Simulation summary

FeB-type MnB (+1.5% isotropic strain within the (010) plane) was studied in SCAN, where its total magnetic moment per atom equals 1.06 μB/atom. Measurements on unstrained MnB (Pnma) find a saturation moment per atom of 0.96 μB.
Within GGA-PBEsol, Mn4CuAl5 (P4/mmm) is found to have a total magnetic moment per atom of 0.87 μB/atom.
Ir3Fe3Pd (Cmcm) (at 6 GPa) was studied in r²SCAN, where its total magnetic moment per atom equals 0.00 μB/atom.
Within WC, La6IrO12 (R-3, rhombohedral) (+3% isotropic strain within the (0001) plane) is found to have a total magnetic moment per atom of 0.16 μB/atom.
Ba2ScFeO6 (P4/mmm, tetragonal) (collinear up-up-down state) was studied in HSE, where its total magnetic moment per atom equals 0.15 μB/atom.
Within r²SCAN, Cr6AlSi (P4/mmm, tetragonal) (remark: doubtful) is found to have a total magnetic moment per atom of 0.62 μB/atom.
Within DFT-LDA, Cd2NiC10N4O8H14Cl4 (P-1, triclinic) is found to have a total magnetic moment per atom of 0.05 μB/atom.
Within optB88-vdW, Mn2AlB2 MAB phase (+2.4% isotropic strain within the (100) plane) is found to have a total magnetic moment per atom of 0.18 μB/atom.
Within HSE, WTi2S6 (P-31m, trigonal) is found to have a total magnetic moment per atom of 0.22 μB/atom.
FePdS2 (P-6m2, hexagonal) (ε_[0001] = -1%, uniaxial) was studied in DFT-LDA, where its total magnetic moment per atom equals 0.00 μB/atom.
Within rVV10, C20H12N4NiS8 (P-1, triclinic) is found to have a total magnetic moment per atom of 0.02 μB/atom.
Within r²SCAN, full-Heusler FeCo2Ge (+1% isotropic strain within the (001) plane) is found to have a total magnetic moment per atom of 1.50 μB/atom. Experimentally, unstrained FeCo2Ge (Fm-3m) has a saturation moment per atom of 1.427 μB (polycrystal, 1.8 K, VSM).
Within GGA-PBEsol, Ti2Co3Mg2 (R3m, rhombohedral) is found to have a total magnetic moment per atom of 0.24 μB/atom.
Within DFT-LDA, Co2Al3 (I4/mmm, tetragonal) (under 3 GPa) is found to have a total magnetic moment per atom of 0.10 μB/atom.
Within r²SCAN, SrMnIn3 (Pm-3m, cubic) (ε_[001] = +1%, uniaxial) is found to have a total magnetic moment per atom of 0.00 μB/atom.
MnCoSi (I4mm) (on the lattice of MnCoGe) was studied in AM05, where its total magnetic moment per atom equals 0.93 μB/atom.
Fe4Sb5O13 (P-1) (on the lattice of Fe4As5O13) was studied in mBEEF, where its total magnetic moment per atom equals 0.86 μB/atom.
BaIrF6 (R-3m, rhombohedral) (ε_[11-20] = +1.5%, uniaxial) was studied in r²SCAN, where its total magnetic moment per atom equals 0.12 μB/atom.
Within GGA-PBEsol, TiHf2VO8 (C222, orthorhombic) (+1% isotropic strain within the (100) plane) is found to have a total magnetic moment per atom of 0.08 μB/atom.
Within GGA-PBEsol, SrCo3 (R-3m, rhombohedral) (in the SrCu3 lattice) is found to have a total magnetic moment per atom of 1.01 μB/atom.
FeCoB2 (Imma, orthorhombic) was studied in GGA-PBEsol, where its total magnetic moment per atom equals 0.32 μB/atom.
Pt2PdNi3 (P2/m) (on the lattice of Co2PdNi3) was studied in GGA-PBEsol (remark: doubtful), where its total magnetic moment per atom equals 0.33 μB/atom.
Within GGA-PBEsol, Sc3FeO6 (Cmc2_1, orthorhombic) (ferromagnetic (001) planes stacked antiferromagnetically) is found to have a total magnetic moment per atom of 0.00 μB/atom.
Within PBEsol+SOC, Co3Al2Si (P4/mmm, tetragonal) (ferromagnetic (100) planes stacked antiferromagnetically) is found to have a total magnetic moment per atom of 0.00 μB/atom.